Calculated properties

SnSi2Ge3 (space group P3m1), neutral Ge vacancy (next to 4 Si), 24-atom cell; DFT-PBEsol; average DOS within approximately ±0.4 eV of the Fermi level 0.232 states/eV per atom
(110) orthorhombic AlSb surface (space group Cmcm, orthorhombic), thickness t = 12.5 Å; PET-OMat-S (machine-learned potential); surface energy γ 0.3 J/m²
Ra, slab cut parallel to the (110) plane, thickness ~11 Å, Hf replacing the outermost Ra atoms; DFT (LDA); average DOS within approximately ±0.2 eV of the Fermi level 2.168 states/eV per atom
monoclinic HgZnSeSO₈ (space group Pm, monoclinic); SevenNet-l3i5 (machine-learned potential); ΔEf -0.9 eV per atom
(100) tetragonal Sr₂HfRuO₆ surface (space group I4/m, tetragonal), thickness t = 8.5 Å; DFT-PBE; average nearest-neighbor distance ⟨dNN⟩ 2.074 angstrom; slab thickness between the outermost nuclei 7.798 angstrom; closest atom–atom distance 1.824 angstrom
trigonal AuCuSn₂ (space group P3̄m1, trigonal); DFT-PBE (remark: doubtful: it includes the strain energy of another functional's geometry); ΔEf -0.1 eV per atom
wurtzite AlN (space group P63mc), S substituting for N, 1 in 24; DFT-r2SCAN; energy of substitution 5.1 eV
tetragonal RbBr (space group P4/mmm, tetragonal), neutral missing rubidium atom, +1% biaxial strain in the (001) plane, 32-atom supercell; DFT (LDA); mean radial displacement of the defect's first coordination shell (positive outward) 0.101 angstrom; max. displacement of host atoms 0.203 angstrom
orthorhombic ZnBi₂O₆ (space group Pmn2₁, orthorhombic); MACE-MPA-0+D3(BJ) (machine-learned potential); cell volume per atom 14 Å³ per atom
trigonal InGa₅As₆ (space group P31m, trigonal); DFT-PBEsol; isotropic shear modulus μ (Hill approximation) 38.84 GPa; polycrystalline Young's modulus (Hill) 97.66 GPa; single-crystal elastic constant C11 123.8 GPa; single-crystal elastic constant C12 44.71 GPa; single-crystal elastic constant C13 30.19 GPa
trigonal Ga₂Al₂N₃As (space group P3m1, trigonal), neutral missing gallium atom (next to 1 N), 32-atom host supercell; DFT-PBE; average DOS within approximately ±0.4 eV of the Fermi level 0.100 states/eV per atom
B2AlAsSb2 (space group P3m1), (11-20) surface, 3.8 Å film; DFT-PBEsol; electron affinity χ 4.1 eV
orthorhombic YBa₂Cu₃O₇ (space group Pmmm, orthorhombic); DFT (LDA) (remark: doubtful); average DOS within approximately ±0.4 eV of the Fermi level 0.389 states/eV per atom
trigonal ordered Sn₀.₃₇₅Si₀.₁₂₅Ge₀.₅ (space group P3m1, trigonal), substitutional indium impurity at the silicon site, 1 out of 4; DFT-PBEsol; energy of substitution -0.1 eV
hexagonal Zr₃MoN₄ (space group P6̄m2, hexagonal); rSCAN; average DOS within approximately ±0.4 eV of the Fermi level 0.509 states/eV per atom
monoclinic B₈N₇P (space group Pm, monoclinic), substitutional silicon impurity at the boron site (site 6 of 8), doped with 6.25% silicon; DFT-PBEsol; unit-cell parameter a 4.649 angstrom; b-axis length 2.668 angstrom; lattice parameter c 8.885 angstrom; average bond length at the dopant site (4 nearest neighbors) 1.722 angstrom; per-atom volume change ΔV/V0 3.606 %
Mg5Zn2O7 (space group C2/m), (001) surface, 13.2 Å film; HSE06@PBE; IP 5.9 eV
cubic ordered CdTe₀.₂₅Se₀.₇₅ (space group P4̄3m, cubic), neutral missing tellurium atom, supercell size: 32 atoms, reference: pure elements; vdW-DF-cx (remark: doubtful: it includes the strain energy of another functional's geometry); formation enthalpy 2.0 eV
(010) monoclinic In₂AlPAs₂ surface (space group Cm, monoclinic), thickness t = 4.2 Å; PBE0@PBE; electron affinity χ 3.0 eV
monoclinic Sc₂TiSiO₇ (space group Cm, monoclinic), neutral oxygen interstitial, supercell size: 33 atoms, reference: pure elements; rSCAN (remark: doubtful: it includes the strain energy of another functional's geometry); formation enthalpy 0.9 eV
K2SnO3 (space group Pnma), neutral Sn vacancy, 24-atom cell; DFT (LDA); total spin moment per cell 2 Bohr magnetons; highest spin magnetic moment among all atomic sites 0.433 Bohr magnetons
orthorhombic GeS (space group Pnma, orthorhombic), ultrathin sheet, 5-layer stack; vdW-DF-cx; IP 5.0 eV [observed: GeS (orthorhombic (GeS-type, Pnma)): ionisation energy = 5.7 eV (photoemission)]
trigonal Ag₂In₃ (space group P3̄m1, trigonal), neutral missing silver atom, 30-atom cell, In-rich growth conditions; DFT-PBEsol (remark: doubtful); formation enthalpy -0.1 eV
(100) orthorhombic WTiO₄ surface (space group Pmn2₁, orthorhombic), thickness t = 8.5 Å; DFT-PBEsol; surface energy γ 1.4 J/m²
cubic ordered Mg₀.₇₅Zn₀.₂₅O (space group P4̄3m, cubic); rigid-ion Morse (force field); highest Γ-point phonon frequency of the simulation cell 609.7 cm-1; mixing energy relative to ZnO and MgO in the F4̄3m structure -0.17 meV atom⁻¹
(100) tetragonal In₂GaSb₃ surface (space group I4̄m2, tetragonal), thickness t = 6.9 Å; DFT-HSE06; electron affinity χ 4.2 eV
orthorhombic KRbSr₂Cl₆ (space group Cmmm, orthorhombic); DFT-r2SCAN; calculated energy band gap 5.5 eV
hexagonal Hf₂S (space group P6₃/mmc, hexagonal), substitutional bromine impurity at the sulfur site, 1 out of 8; optB88-vdW (remark: doubtful: it includes the strain energy of another functional's geometry); energy of substitution 2.4 eV
(010) monoclinic TaVO₅ surface (space group P2₁/m, monoclinic), thickness t = 5.6 Å; PET-MAD-S 1.6 (machine-learned potential); surface energy γ 0.6 J/m²
orthorhombic Ru₂Pt (space group Immm, orthorhombic); DFT (LDA) (remark: doubtful: it includes the strain energy of another functional's geometry); ΔEf 0.0 eV per atom
hexagonal Ta₃SnS₆ (space group P6₃/mcm, hexagonal); DFT (LDA); average DOS within approximately ±0.4 eV of the Fermi level 0.259 states/eV per atom
tetragonal Al₄PAs₂Sb (space group P4̄2m, tetragonal), neutral missing arsenic atom, supercell size: 64 atoms, reference: pure elements; DFT-PBEsol (remark: doubtful: it includes the strain energy of another functional's geometry); formation enthalpy 3.1 eV